## gamma-cuprous bromide (F-43m)
r2SCAN+D3 results
cell volume per atom: 22.1 Å^3/atom
experiment: volume 23.09 Å³/atom (diffraction)

## monoclinic NaCeP2Se6 (P2_1/c)
AM05 results
cell volume per atom: 25.6 Å^3/atom
experiment: volume 25.52 Å³/atom (293 K, diffraction)

## monoclinic MoOCl2 (molybdenum oxydichloride) (C2/m)
RPBE results
remark: it relaxed far from the starting structure
ΔH_f: -1.25 eV/atom
experiment: formation enthalpy -126 kcal/mol (298 K)

## rutile germania
optB86b-vdW, Reuss's bound, as under hydrostatic pressure results
incompressibility: 215 GPa
experiment: bulk modulus 258 GPa (argutite, isothermal)

## monoclinic K2EuSiSe5 (P2_1/c)
rev-vdW-DF2 results
a: 11.662 Å
lattice parameter b: 9.794 Å
unit-cell edge length c: 8.800 Å
lattice parameter β: 90.56 degrees

## monoclinic GaTe (C2/m)
optB86b-vdW results
cell volume per atom: 30.5 Å^3/atom
experiment: volume 29.94 Å³/atom (diffraction)

## CoS2 (Pa-3)
vdW-DF-cx results
a: 5.435 Å
experiment: a = 5.535 Å (pyrite, powder XRD)

## Y5Pb3 (P63/mcm)
RPBE results
ΔH_f: -0.57 eV/atom
experiment: formation enthalpy -535.2 kJ/mol (direct isoperibol calorimetry)

## brucite Mg(OH)2 (P-3m1)
HSE06 results
remark: the highest polar mode's
zone-centre transverse optical phonon frequency: 3907 cm⁻¹

## monoclinic Re4Si7 (Cm), at the r²SCAN equilibrium geometry
HSE06 results
calculated smallest direct gap: 0.54 eV
experiment: ReSi1.75 (alloy, triclinic, P1): smallest direct gap 0.36 eV (298 K, optical measurements)

## CuH (P63mc)
r2SCAN+D4 results
incompressibility: 120 GPa
experiment: bulk modulus 72 GPa (wurtzite, powder, equation of state from earlier experiment)

## CuSO4·5H2O (P-1)
vdW-DF3-opt2 results
a: 5.970 Å
lattice parameter b: 6.007 Å
unit-cell edge length c: 10.690 Å
lattice angle α: 77.70 degrees
lattice parameter β: 82.37 degrees
unit-cell parameter γ: 73.11 degrees
experiment: a = 5.968, b = 6.096, c = 10.637 Å (single crystal, 100 K, single-crystal X-ray diffraction, on the paper's own axes)

## monoclinic Cs2Hg3I8 (Cm)
PBE results
remark: it relaxed far from the starting structure
a: 7.669 Å
lattice parameter b: 22.778 Å
unit-cell edge length c: 8.293 Å
lattice parameter β: 109.46 degrees

## hexagonal perovskite Ba5Ta4O15
LDA results
remark: of the electrons alone, at long wavelengths
index of refraction (n): 2.21
birefringence δ: 0.111

## filled skutterudite PrRu4P12
r2SCAN0 results
ΔH_f: -0.89 eV/atom

## cubic CoSb3 (cobalt triantimonide) (Im-3)
PBE results
ΔH_f: -0.17 eV/atom
experiment: formation enthalpy -16 kcal/mol (single crystal, 298 K)

## K2NiF4-type distrontium ruthenate
optB88-vdW results
ΔH_f: -2.40 eV/atom

## CuSe3Br (Pmna)
OFR2 results
a: 14.281 Å
lattice parameter b: 4.665 Å
unit-cell edge length c: 7.504 Å
experiment: a = 14.363, b = 4.488, c = 7.696 Å (diffraction, on the paper's own axes)

## trigonal BiTeI (bismuth telluride iodide) (P3m1)
PBEsol results
cell volume per atom: 37.3 Å^3/atom

## tetragonal NaInTe2 (I4/mcm)
HSEsol results
calculated band gap: 1.34 eV

## orthorhombic CeRhAs (Pnma)
r2SCAN results
a: 7.688 Å
lattice parameter b: 4.431 Å
unit-cell edge length c: 7.137 Å
experiment: a = 7.535, b = 4.308, c = 7.365 Å (on the paper's own axes)

## trigonal Ba3Bi2TeO9 (P-3c1)
revPBE+D3 results
a: 6.233 Å
unit-cell edge length c: 14.832 Å
experiment: a = 6.183, c = 14.864 Å (diffraction)

## triclinic K2B4O7 (potassium tetraborate) (P-1)
r2SCAN results
cell volume per atom: 11.9 Å^3/atom
experiment: volume 11.92 Å³/atom (diffraction)

## beta-magnesium molybdate
r2SCAN+D3 results
remark: D3 may have made this false
cell volume per atom: 13.2 Å^3/atom
experiment: volume 13.23 Å³/atom (293 K, diffraction)

## α-germanium monoselenide
AM05 results
ΔH_f: -0.21 eV/atom
experiment: formation enthalpy -50.3 kJ/mol (298.15 K)

## orthorhombic HgCl2 (mercury(II) chloride) (Pnma), at the r2SCAN+rVV10 geometry
HSE06 results
remark: it relaxed far from the starting structure
calculated band gap: 4.13 eV
experiment: band gap 4.4 eV

## monazite-type strontium selenate
vdW-DF3-opt2 results
calculated band gap: 3.58 eV

## spherocobaltite (cobalt(II) carbonate)
PBEsol, at 300 K with vibrations, on the crystal relaxed again in that results
cell volume per atom: 9.2 Å^3/atom
experiment: volume 9.37 Å³/atom (diffraction)

## orthorhombic perovskite scandium aluminate
vdW-DF2 results
incompressibility: 194 GPa
experiment: bulk modulus 218 GPa (isothermal equation of state from diffraction to 5.2 GPa)

## YbTe (Fm-3m)
r2SCAN0 results
shear modulus of a randomly oriented polycrystal: 28.8 GPa
isotropic modulus of elasticity E: 70.0 GPa
Poisson's ratio of a randomly oriented polycrystal: 0.215
C11: 99.6 GPa
C12: 11.6 GPa
C13: 11.6 GPa

## trigonal RbAg2SbS4 (P3_221)
PBE results
cell volume per atom: 27.7 Å^3/atom
experiment: volume 26.49 Å³/atom (diffraction)

## tetragonal BaLa2ZnO5 (I4/mcm)
LDA results
remark: of the electrons alone, at long wavelengths
index of refraction (n): 2.21
birefringence δ: 0.0307